Computed values

tetragonal perovskite BaTiO3, +1% strain along the [001] axis, no transverse cell relaxation
functional: RPBE
calculated direct band gap: 2.342 eV
experiment: unstrained BaTiO3 (tetragonal, P4mm): smallest direct gap 3.13 eV (single crystal, 298 K, from k^2 extrapolation, optical absorption edge)

rutile SnO2 (P42/mnm, tetragonal)
functional: DFT (LDA)
calculated direct band gap: 0.596 eV
experiment: band gap 3.8 eV (rutile, powder, UV-vis-NIR diffuse reflectance)

SnMgO2 (P4mm, tetragonal)
functional: LDA (VWN)
calculated direct band gap: 1.887 eV

AgCuBr2 (R-3m)
functional: DFT-PBEsol
remark: doubtful: the gap is so narrow that the bands may be crossed or inverted
calculated direct band gap: 0.065 eV

ordered In0.5Ga0.5N (P-4m2, tetragonal)
functional: GW (G0W0 from PBE)
calculated direct band gap: 0.917 eV
experiment: In0.5Ga0.5N (alloy, wurtzite, P63mc): band gap 1.75 eV (film, 295 K, optical absorption)

Cd3Hg3SSe5 (P3m1)
functional: HSEsol
calculated direct band gap: 0.344 eV

w-BN (P63mc), -1.2% biaxial strain in the (0001) plane
functional: DFT-HSE06
calculated direct band gap: 10.03 eV
experiment: BN (hexagonal layered, P63/mmc): smallest direct gap 6.36 eV (film, 300 K, photocurrent excitation spectroscopy)

PbO (Pmn21, orthorhombic)
functional: DFT (LDA)
calculated direct band gap: 1.718 eV
experiment: PbO (P4/nmm): smallest direct gap 2.84 eV (300 K, optical absorption)

rock-salt CsCl (Fm-3m)
functional: HSE06@PBE
calculated direct band gap: 6.360 eV
experiment: CsCl (Pm-3m): band gap 8.0 eV

cadmium thiogallate (CdGa2S4)
functional: HSE06@PBE
calculated direct band gap: 3.063 eV
experiment: smallest direct gap 3.44 eV (optical absorption)

KAgAlF5 (Pmmm), +3.38% shear strain between [001] and [100]
functional: GW (G0W0 from PBE)
calculated direct band gap: 7.003 eV

Y3LuSi6N8O6 (Cm)
functional: DFT-PBEsol
calculated direct band gap: 3.310 eV

AuI (P42/ncm, tetragonal), (001)-plane biaxial strain: +1.5%
functional: PBE0
calculated direct band gap: 3.186 eV

ordered W0.5Mo0.5SSe (P-6m2, hexagonal), (0001)-plane biaxial strain: +1.5%
functional: GFN1-xTB (tight binding)
remark: doubtful: it relaxed to a cell whose proportions differ from the given one's by over 8%
calculated direct band gap: 0.391 eV
experiment: W0.5Mo0.5SSe (alloy, P63/mmc): optical gap 1.74 eV (nanostructure, UV-Vis absorbance)

Al3As2Sb (I-4m2, tetragonal), uniaxial [001] strain of -1.5%
functional: PBE+D3(BJ)
calculated direct band gap: 1.259 eV

SiSe2 (I-42d), on the lattice of GeSe2
functional: PBE0@PBE
calculated direct band gap: 4.125 eV

ScAlNb2O8 (C222)
functional: DFT-HSE06
calculated direct band gap: 3.136 eV

Mg3CdO4 (Pm-3m)
functional: DFT-HSE06
calculated direct band gap: 4.717 eV

ordered W0.75Mo0.25SeTe (Pm, monoclinic)
functional: DFT (LDA)
calculated direct band gap: 0.895 eV

Ga2AlSb3 (P3m1, trigonal), P3m1 atomic arrangement with 17% mixed pairs
functional: r2SCANh
calculated direct band gap: 0.888 eV

ordered WS0.5Se1.5 (P2/m, monoclinic), (001)-plane biaxial strain: +1%
functional: DFT-PBE
calculated direct band gap: 1.203 eV

InSbSeTe2 (R3m)
functional: r2SCAN+D3(BJ)
remark: doubtful: the gap is so narrow that the bands may be crossed or inverted
calculated direct band gap: 0.228 eV

KMgSb (P4/nmm), -3% biaxial strain in the (110) plane
functional: DFT (LDA)
calculated direct band gap: 1.212 eV

YSc2In3N6 (Cm, monoclinic)
functional: PW91
calculated direct band gap: 1.165 eV

Al2InN3 (I4/mmm)
functional: DFT-PBE
calculated direct band gap: 2.838 eV

ordered MoS0.5Se1.5, 2D form, uniaxial ΔL/L_0 = +1% along the in-plane direction orthogonal to a shortest lattice vector
functional: GFN1-xTB (tight binding)
calculated direct band gap: 1.297 eV

ZnO (P42/mnm, tetragonal), uniaxial [100] strain of -1.5%
functional: HSE06@PBE
calculated direct band gap: 2.606 eV
experiment: unstrained ZnO (P63mc): band gap 3.4 eV

ordered Hf0.25Ti0.25Zr0.5S2 (C222, orthorhombic), +3% equibiaxial strain in (100), other strain components zero
functional: GFN1-xTB (tight binding)
calculated direct band gap: 0.598 eV

GeHfO4 (Cmmm)
functional: HSE03
calculated direct band gap: 2.906 eV

InSe, 2D form
functional: DFT (LDA)
calculated direct band gap: 1.768 eV

baddeleyite-type HfO2, uniaxial [010] strain of -2%
functional: HSE06@PBE
calculated direct band gap: 5.970 eV
experiment: unstrained HfO2 (monoclinic, P21/c): smallest direct gap 5.61 eV (powder, 300 K, diffuse reflectance)

CuAu-I-type GaAs0.5Sb0.5, in the Al2AsSb lattice
functional: mBJ
calculated direct band gap: 0.662 eV
experiment: unstrained GaAs0.5Sb0.5 (alloy, F-43m): band gap 0.81 eV